{"compound": "CdHgNi4O8", "space_group": "I-4m2", "method": "PET-OMat-S (machine-learned potential)", "elastic stiffness c44 [GPa]": 65.43, "isotropic Poisson ratio (VRH)": 0.354, "longitudinal sound speed in the polycrystalline material [km/s]": 5.027, "polycrystalline shear wave velocity [km/s]": 2.388, "Debye temperature Θ_D from the average sound velocity [K]": 352.7}
{"compound": "Ga2InAl2N5", "space_group": "R3m, #160", "method": "MACE-MPA-0+D3(BJ) (machine-learned potential)", "elastic stiffness c44 [GPa]": 120.4, "isotropic Poisson ratio (VRH)": 0.252, "longitudinal sound speed in the polycrystalline material [km/s]": 7.853, "polycrystalline shear wave velocity [km/s]": 4.521, "Debye temperature Θ_D from the average sound velocity [K]": 703.4}
{"compound": "AuCu3-type YSn3", "space_group": "Pm-3m", "system": "on the lattice of YIn3", "method": "r²SCAN", "elastic stiffness c44 [GPa]": 37.31, "isotropic Poisson ratio (VRH)": 0.364, "longitudinal sound speed in the polycrystalline material [km/s]": 3.825, "polycrystalline shear wave velocity [km/s]": 1.767, "Debye temperature Θ_D from the average sound velocity [K]": 203.8, "measured": "unstrained YSn3 (Pm-3m): Debye temperature 210 K (calorimetric)"}
{"compound": "Hg5S4Te", "space_group": "I-4m2", "method": "Stillinger-Weber (force field)", "elastic stiffness c44 [GPa]": 25.75, "isotropic Poisson ratio (VRH)": 0.352, "longitudinal sound speed in the polycrystalline material [km/s]": 3.352, "polycrystalline shear wave velocity [km/s]": 1.601, "Debye temperature Θ_D from the average sound velocity [K]": 179.6}
{"compound": "In2GaAs3", "space_group": "I-4m2", "method": "LDA", "remark": "doubtful", "elastic stiffness c44 [GPa]": 41.46, "isotropic Poisson ratio (VRH)": 0.291, "empirical Vickers hardness estimate [GPa]": 4.660, "longitudinal sound speed in the polycrystalline material [km/s]": 4.303, "polycrystalline shear wave velocity [km/s]": 2.335, "Debye temperature Θ_D from the average sound velocity [K]": 263.1}
{"compound": "HfTi2MoN4", "space_group": "P3m1, #156", "method": "PET-MAD-S 1.6 (machine-learned potential)", "elastic stiffness c44 [GPa]": 152.9}
{"compound": "ScHfH4", "space_group": "R-3m, #166", "method": "PET-MAD-S 1.6 (machine-learned potential)", "elastic stiffness c44 [GPa]": 54.19}
{"compound": "MnFe2Ni3", "space_group": "P4/mmm", "method": "MEAM (force field)", "elastic stiffness c44 [GPa]": 75.95, "isotropic Poisson ratio (VRH)": 0.326, "longitudinal sound speed in the polycrystalline material [km/s]": 5.668, "polycrystalline shear wave velocity [km/s]": 2.880, "Debye temperature Θ_D from the average sound velocity [K]": 424.9}
{"compound": "Ga2Al3As5", "space_group": "R3m, #160", "method": "GFN1-xTB (tight binding)", "elastic stiffness c44 [GPa]": 25.23, "isotropic Poisson ratio (VRH)": 0.301, "empirical Vickers hardness estimate [GPa]": 4.344, "longitudinal sound speed in the polycrystalline material [km/s]": 4.809, "polycrystalline shear wave velocity [km/s]": 2.564, "Debye temperature Θ_D from the average sound velocity [K]": 301.7}
{"compound": "Al2PAs", "space_group": "R3m, #160", "method": "MACE-MPA-0 (machine-learned potential)", "elastic stiffness c44 [GPa]": 34.74}
{"compound": "Fe2SeTe", "space_group": "P-3m1, #164", "method": "PET-OMat-S (machine-learned potential)", "elastic stiffness c44 [GPa]": 24.76}
{"compound": "BiRuO3", "space_group": "R3m, #160", "method": "SevenNet-l3i5 (machine-learned potential)", "elastic stiffness c44 [GPa]": 47.07, "highest Γ-point phonon frequency of the simulation cell [cm^-1]": 573.5, "isotropic Poisson ratio (VRH)": 0.385, "longitudinal sound speed in the polycrystalline material [km/s]": 4.076, "polycrystalline shear wave velocity [km/s]": 1.765, "Debye temperature Θ_D from the average sound velocity [K]": 248.6}
{"compound": "Au3Cu3In2Sn", "space_group": "P3m1, #156", "method": "SevenNet-0 (machine-learned potential)", "remark": "doubtful: it relaxed to a cell whose proportions differ from the given one's by over 8%", "elastic stiffness c44 [GPa]": 4.81}
{"compound": "InGaAsSb", "space_group": "P3m1", "method": "GGA-PBE", "remark": "doubtful", "elastic stiffness c44 [GPa]": 21.12, "isotropic Poisson ratio (VRH)": 0.273, "empirical Vickers hardness estimate [GPa]": 3.745, "longitudinal sound speed in the polycrystalline material [km/s]": 3.869, "polycrystalline shear wave velocity [km/s]": 2.162, "Debye temperature Θ_D from the average sound velocity [K]": 231.1}
{"compound": "Al2PSb", "space_group": "R3m, #160", "method": "PET-OMat-S (machine-learned potential)", "elastic stiffness c44 [GPa]": 27.12}
{"compound": "ZnSnO3", "space_group": "R32, #155", "method": "SevenNet-l3i5 (machine-learned potential)", "elastic stiffness c44 [GPa]": 44.96, "isotropic Poisson ratio (VRH)": 0.355, "longitudinal sound speed in the polycrystalline material [km/s]": 5.773, "polycrystalline shear wave velocity [km/s]": 2.738, "Debye temperature Θ_D from the average sound velocity [K]": 401.6}
{"compound": "Pd2Co3", "space_group": "R-3m, #166", "method": "MACE-MPA-0 (machine-learned potential)", "elastic stiffness c44 [GPa]": 81.64}
{"compound": "Sc3GaN4", "space_group": "P4/mmm", "method": "GGA-PBEsol", "elastic stiffness c44 [GPa]": 157.6, "isotropic Poisson ratio (VRH)": 0.212, "longitudinal sound speed in the polycrystalline material [km/s]": 9.080, "polycrystalline shear wave velocity [km/s]": 5.488, "Debye temperature Θ_D from the average sound velocity [K]": 816.3}
{"compound": "CrHfCN", "space_group": "R3m", "method": "SevenNet-l3i5 (machine-learned potential)", "remark": "not the ground state", "elastic stiffness c44 [GPa]": 70.87, "isotropic Poisson ratio (VRH)": 0.382, "longitudinal sound speed in the polycrystalline material [km/s]": 5.588, "polycrystalline shear wave velocity [km/s]": 2.441, "Debye temperature Θ_D from the average sound velocity [K]": 374.3}
{"compound": "face-centered cubic Ti", "method": "r²SCAN", "elastic stiffness c44 [GPa]": 65.70, "isotropic Poisson ratio (VRH)": 0.340, "longitudinal sound speed in the polycrystalline material [km/s]": 6.003, "polycrystalline shear wave velocity [km/s]": 2.955, "Debye temperature Θ_D from the average sound velocity [K]": 381.5, "measured": "Ti (P63/mmc): Poisson's ratio 0.32 (commercially pure), longitudinal speed of sound 6100 m/s (298 K), transverse speed of sound 3.12 km/s (at room temperature); Ti (phase not stated): Debye temperature 420 K (calorimetric, from low-temperature heat capacity)"}
{"compound": "B5P3N2", "space_group": "R3m", "method": "PET-OMAD-S (machine-learned potential)", "elastic stiffness c44 [GPa]": 159.9, "isotropic Poisson ratio (VRH)": 0.200, "empirical Vickers hardness estimate [GPa]": 22.90, "longitudinal sound speed in the polycrystalline material [km/s]": 11.37, "polycrystalline shear wave velocity [km/s]": 6.965, "Debye temperature Θ_D from the average sound velocity [K]": 1089}
{"compound": "Ge3Si3N8", "space_group": "R-3m", "method": "SevenNet-0 (machine-learned potential)", "elastic stiffness c44 [GPa]": 133.8}
{"compound": "GaAs", "space_group": "R-3m, #166", "method": "GGA-PBEsol", "elastic stiffness c44 [GPa]": 36.44, "isotropic Poisson ratio (VRH)": 0.239, "empirical Vickers hardness estimate [GPa]": 6.127, "longitudinal sound speed in the polycrystalline material [km/s]": 4.762, "polycrystalline shear wave velocity [km/s]": 2.789, "Debye temperature Θ_D from the average sound velocity [K]": 323.6, "measured": "GaAs (F-43m): Poisson's ratio 0.25, nanoindentation hardness 8.4 GPa, longitudinal speed of sound 5.15 km/s (acoustic velocity for backward Brillouin scattering), transverse speed of sound 3.35 km/s (single crystal, 300 K, piezoelectrically active shear mode); GaAs (zincblende, F-43m): Debye temperature 340 K"}
{"compound": "In5PAs3Sb", "space_group": "R3m", "method": "SevenNet-l3i5 (machine-learned potential)", "elastic stiffness c44 [GPa]": 18.21, "isotropic Poisson ratio (VRH)": 0.303, "empirical Vickers hardness estimate [GPa]": 3.077, "longitudinal sound speed in the polycrystalline material [km/s]": 3.723, "polycrystalline shear wave velocity [km/s]": 1.979, "Debye temperature Θ_D from the average sound velocity [K]": 211.0}
{"compound": "Pb2Si3C5", "space_group": "P3m1, #156", "method": "PET-OMat-S (machine-learned potential)", "elastic stiffness c44 [GPa]": 78.19}
{"compound": "rhombohedral SnTe", "method": "PET-OMat-S (machine-learned potential)", "elastic stiffness c44 [GPa]": 23.34, "isotropic Poisson ratio (VRH)": 0.253, "longitudinal sound speed in the polycrystalline material [km/s]": 2.748, "polycrystalline shear wave velocity [km/s]": 1.580, "Debye temperature Θ_D from the average sound velocity [K]": 162.5, "measured": "SnTe (Fm-3m): Poisson's ratio 0.267 (isotropic average of measured elastic constants), longitudinal speed of sound 3.23 km/s (298 K), transverse speed of sound 1838 m/s; SnTe (cubic, Fm-3m): Debye temperature 140 K"}
{"compound": "SiZr2TiO8", "space_group": "I-4, #82", "method": "SevenNet-0 (machine-learned potential)", "elastic stiffness c44 [GPa]": 38.74}
{"compound": "CoAl2", "space_group": "P-3m1, #164", "method": "SevenNet-0 (machine-learned potential)", "elastic stiffness c44 [GPa]": 30.44, "isotropic Poisson ratio (VRH)": 0.419, "longitudinal sound speed in the polycrystalline material [km/s]": 6.820, "polycrystalline shear wave velocity [km/s]": 2.543, "Debye temperature Θ_D from the average sound velocity [K]": 359.4}
{"compound": "rhombohedral GeSe", "space_group": "R3m", "method": "PET-OMat-S (machine-learned potential)", "elastic stiffness c44 [GPa]": 28.47, "isotropic Poisson ratio (VRH)": 0.247, "longitudinal sound speed in the polycrystalline material [km/s]": 3.482, "polycrystalline shear wave velocity [km/s]": 2.019, "Debye temperature Θ_D from the average sound velocity [K]": 231.5}
{"compound": "Zn4SSeTe2", "space_group": "P3m1, #156", "method": "Stillinger-Weber (force field)", "elastic stiffness c44 [GPa]": 27.33, "isotropic Poisson ratio (VRH)": 0.324, "longitudinal sound speed in the polycrystalline material [km/s]": 5.013, "polycrystalline shear wave velocity [km/s]": 2.556, "Debye temperature Θ_D from the average sound velocity [K]": 291.9}
{"compound": "YSc2AlN4", "space_group": "R3m, #160", "method": "PET-MAD-S 1.6+D3(BJ) (machine-learned potential)", "elastic stiffness c44 [GPa]": 145.2}
{"compound": "SnGeSeTe", "space_group": "P4/mmm", "method": "PET-MAD-S 1.6 (machine-learned potential)", "elastic stiffness c44 [GPa]": 16.18, "isotropic Poisson ratio (VRH)": 0.246, "longitudinal sound speed in the polycrystalline material [km/s]": 3.740, "polycrystalline shear wave velocity [km/s]": 2.171, "Debye temperature Θ_D from the average sound velocity [K]": 238.2}